First-principles data

Formula  Symmetry  System  Functional  Remark  Result  observed
Mg4ZnS5  #10  -  r2SCAN+rVV10  -  computed bandgap energy 3.02 eV  -
boron oxide (B2O3)  #63  -  r²SCAN  -  computed minimum vertical gap between the valence and conduction bands 6.60 eV  -
Pd2PtS  #63  -  r²SCAN  -  V/N 16.0 Å³ per atom  -
AuRhS2  #160  (10-14) facet  r2SCAN+rVV10  perhaps lowered by a distortion  surface energy per unit area 0.75 J/m2  -
In12Sn5Te12  I-43m  -  HSE  -  computed minimum vertical gap between the valence and conduction bands 1.16 eV  -
SrLaAlTiO6  #47  (211) facet  r²SCAN  -  surface energy per unit area 1.51 J/m2  -
BaTbCuSeS2  Cmcm  -  r²SCAN  -  theoretical density 5.65 g/cc; energy relative to competing phases 20 meV atom⁻¹  -
AlB31N32  #215  -  r²SCAN  -  formation energy -1.28 eV/atom  -
ZrN2  I4/mcm  -  r²SCAN  -  formation energy -0.95 eV/atom  -
BaTi8Sn7O24  #146  -  HSE  -  computed bandgap energy 2.40 eV  -
FeNi5Rh2  I4/mmm  -  r²SCAN  -  net magnetic moment μ 1.14 μB per atom  -
Zr3O  #150  -  r²SCAN  -  V/N 18.0 Å³ per atom  Zr3O (R-3c): volume = 17.83 Å³/atom (diffraction)
Ca3MgO4  #217  -  r²SCAN  -  theoretical density 3.41 g/cc; energy relative to competing phases 71 meV atom⁻¹; cohesive energy 5.50 eV/atom  -
V2W3O12  #35  -  r²SCAN  -  formation energy -2.35 eV/atom  -
Rb2Ca3Si4Te4O24  #148  -  HSE  -  computed minimum vertical gap between the valence and conduction bands 5.50 eV  -
NaBa2Sr2SiS4  #82  -  HSE  -  computed bandgap energy 2.17 eV  -
BaThW4Si4C2  #123  -  GGA-PBEsol  -  net magnetic moment μ 0.00 μB per atom  -
Pb16PtZr16O47  #1  -  HSE  -  formation energy -2.47 eV/atom  -
Cs2Rb3Sr2Ta2O8F3  #12  -  PBE0  -  computed bandgap energy 5.67 eV  -
Ni8Al2P  #139  slab: large  RPBE  +2.07 eV on another face  RPBE adsorption energy of C relative to that of O 0.75 eV  -
La3Fe2Sb6  Cmme  -  r²SCAN  -  theoretical density 6.93 g/cc; energy relative to competing phases 50 meV atom⁻¹; cohesive energy 4.11 eV/atom; DOS at the Fermi level 0.31 per eV per atom  -
SrY11Zn2S10  #129  -  r²SCAN  -  surface energy for the energetically favored orientation and termination 0.52 J/m2; work function ϕ of the energetically favoured termination of the easiest-to-form crystal face 1.26 eV  -
Mg3ZnSb2N6  #4  -  r2SCAN+rVV10  -  bulk elastic modulus 133 GPa  -
Hf3Pb2B4  #187  -  r²SCAN  -  V/N 15.4 Å³ per atom  -